Simulation summary

We ran MACE-MPA-0 (machine-learned potential) on ZrTiMoSi6 (P2, no. 3) and found that its formation energy is -0.49 eV/atom.

When β-HgS (F-43m) is calculated with r2SCAN, the volume is 26.2 Å³/atom. Experimentally, HgS (F-43m) has a volume of 25.05 Å³/atom (diffraction).

We ran PBE on wurtzite ZnTe and found that its density is 5.426 g/cm³, its mean distance to the nearest neighbour is 2.675 Å, its lattice constant a is 4.360 Å, its lattice constant c is 7.176 Å and its shortest distance from Zn to another atom is 2.675 Å. Experimentally, it has a = 4.31, c = 7.09 Å (wurtzite, 298 K). Experimentally, ZnTe (sphalerite type, F-43m) has a density of 5.641 g/cm³ (298 K, X-ray diffraction).

We ran r2SCAN on ThPt2Ge2 (P4/nmm, no. 129) and found that its density of states within about 0.2 eV of the Fermi level is 0.357 states/eV per atom.

When LaYGa2O6 (P4/mmm) (at 9 GPa) is calculated with PET-OMat-S (machine-learned potential), the volume is 11.1 Å³/atom.

When YSc2In2N5 (Imm2) (-0.8% biaxial strain in the (001) plane) is calculated with PBEsol (remark: without LO-TO splitting), the highest zone-center phonon frequency is 599 cm-1.

When Zr3TiS5Se3 (P3m1) is calculated with rVV10, the density is 4.262 g/cm³, the mean distance to the nearest neighbour is 2.588 Å, the lattice constant a is 3.692 Å, the lattice constant c is 23.72 Å and the mean distance from the Zr site to its 6 nearest neighbours is 2.625 Å.

When KYCu10 (P6/mmm) is calculated with PBEsol, the lattice constant a is 5.048 Å, the lattice constant c is 8.005 Å, the density is 7.177 g/cm³ and the mean distance to the nearest neighbour is 2.539 Å.

When GeSi3 (P-4m2) is calculated with PET-OMAD-S (machine-learned potential) (remark: without LO-TO splitting), the highest zone-center phonon frequency is 483 cm-1. In the lab, Si0.75Ge0.25 (diamond-type random alloy, Fd-3m) shows a highest zone-centre phonon of 502 cm⁻¹ (film, 300 K, Raman scattering).

When InB2N3 (P3m1, no. 156) is calculated with r2SCAN (remark: doubtful: it includes the strain energy of another functional's geometry), the formation energy is -0.15 eV/atom.

We ran PET-OMAD-S (machine-learned potential) on GaSb (P63/mmc, no. 194) and found that its volume is 23.5 Å³/atom.

We ran PBEsol on a sheet of BiSbSe2Te and found that its lowest optical phonon at the zone centre (negative if imaginary) is 47.34 cm⁻¹.

We ran PBE on Ga2PAs (Cm) (on the lattice of In2PAs) and found that its mean distance to the nearest neighbour is 2.600 Å and its mean distance from the Ga site to its 4 nearest neighbours is 2.630 Å.

We ran PET-OMAD-S (machine-learned potential) on ZrTiVN3 (P-3m1) (P-3m1 order with 33% unlike pairs) and found that its volume is 9.8 Å³/atom.

When Mg4MnO5 (R-3m, no. 166) (uniaxially strained by -0.8% along [0001]) is calculated with PBE, the lattice constant a is 3.039 Å, the lattice constant c is 37.02 Å, the density is 3.907 g/cm³, the mean distance to the nearest neighbour is 2.134 Å, the shortest distance from Mg to its first shell of neighbours is 2.117 Å and the longest distance from Mg to its first shell of neighbours is 2.134 Å.

When Hf3NbTi2N6 (C2/m) is calculated with r2SCAN, the formation energy is -1.84 eV/atom.